compound	symmetry	system	functional	remark	result	measured
SiGe2P4	P21/m	-	GGA-PBE	-	mean distance from the P site to its 3 nearest neighbours 2.340 Å	-
ordered Sn0.5Ge0.5O2	Cmmm	-	LDA	-	lowest optical phonon at the zone centre (negative if imaginary) 114.4 cm⁻¹	-
ordered Y3Al0.5Ga0.5N4	C2/m	-	PET-OMAD-S (machine-learned potential)	without LO-TO splitting	highest zone-center phonon frequency 599 cm⁻¹	-
WN	P63/mmc	-	GGA-PBEsol	-	density of states at the Fermi level 0.304 states/eV per atom	-
alpha-GaN	-	-	GGA-PBE	-	static dielectric constant 10.9	static permittivity = 8.9 (wurtzite, 298 K)
ordered HfS1.75Se0.25	P3m1	-2.25% (0001) biaxial strain, out-of-plane dimension fixed	LDA	-	calculated band gap 0.36 eV	-
LaAl2Zn2	P-3m1	-	WC	-	calculated band gap 0.00 eV	-
Ca6Ni2Sn7	C2/m	-	GGA-PBE	-	volume 26.5 Å³ per atom	-
ordered Mg0.5Zn0.5O	P-4m2	applied [100]–[001] shear of +4.5%	LDA	-	energy relative to the unstrained cell 4.898 meV/atom; shear stress 3.030 GPa	-
wurtzite ZnSe	P63mc	biaxial ε∥ = +1%, (0001) plane	GGA-PBEsol	-	volume 22.7 Å³ per atom	unstrained ZnSe (P63mc): volume = 22.39 Å³/atom (diffraction)
Rh2Sb	Fm-3m	-	MACE-MPA-0 (machine-learned potential)	-	bulk modulus 147 GPa	-
WNb2C3	P-3m1	external pressure of 10 GPa	GGA-PBE	-	change in volume -2.889 %	-
IrPdSi2	Pmc21	at the lattice parameters of IrNiSi2	r²SCAN	-	density of states within about 0.2 eV of the Fermi level 0.216 states/eV per atom	-
cubic SrTiO3	Pm-3m	-1.5% biaxial strain in the (001) plane	GGA-PBE	without LO-TO splitting	highest zone-center phonon frequency 542 cm⁻¹	unstrained SrTiO3 (cubic perovskite, Pm-3m): highest zone-centre phonon = 546 cm⁻¹ (earlier experimental reports)
SnCSi2O8	Imm2	-	GGA-PBEsol	-	formation energy -1.81 eV per atom	-
ordered In0.5Ga0.5AlO3	Cm	-	LDA	-	shortest distance from O to its first shell of neighbours 1.741 Å; longest distance from O to its first shell of neighbours 2.074 Å	-
Si6O	P-31c	-	MACE-MPA-0 (machine-learned potential)	-	formation energy 0.25 eV per atom	-
rutile CrO2	P42/mnm	biaxial ε∥ = -1.6%, (110) plane	GGA-PBEsol	-	net magnetic moment 0.67 μB per atom	unstrained CrO2 (rutile, P42/mnm): saturation moment per atom = 0.67 μB (0 K)
NbBi	I41md	-	LAK	doubtful	elastic constant C44 20.17 GPa; Poisson's ratio (Hill average) 0.340	-
AgAl	Cmmm	external pressure of 5 GPa	EAM (force field)	doubtful: it relaxed to a cell whose proportions differ from the given one's by over 8%	volume 16.5 Å³ per atom	AgAl (R-3m) at ambient pressure: volume = 17.18 Å³/atom (diffraction)
ordered Ba0.5Ca0.5TiO3	Amm2	-	PBE+U	-	mean electron effective mass 0.78 electron masses	-
alpha-Li3AlH6	-	uniaxial strain ε = +2% along [0001]	PBE+D3(BJ)	-	mean electron effective mass 0.63 electron masses	-
FePtCo6	P4/mmm	+5.4% shear strain between [001] and [100]	GGA-PBEsol	-	density of states within about 0.2 eV of the Fermi level 1.184 states/eV per atom; spin polarisation near the Fermi level -60.18 %; largest spin moment on one atom 2.536 μB; energy relative to the unstrained cell 15.05 meV/atom; shear stress 7.946 GPa	-
ordered Si0.5Ge0.5	Amm2	biaxial ε∥ = -1.2%, (100) plane	PBE0	-	calculated band gap 1.70 eV	Si0.5Ge0.5 (alloy, amorphous): optical gap = 1.45 eV (film, hydrogenated a-Si,Ge:H, about 50 at.% Ge, glow discharge, Tauc plot)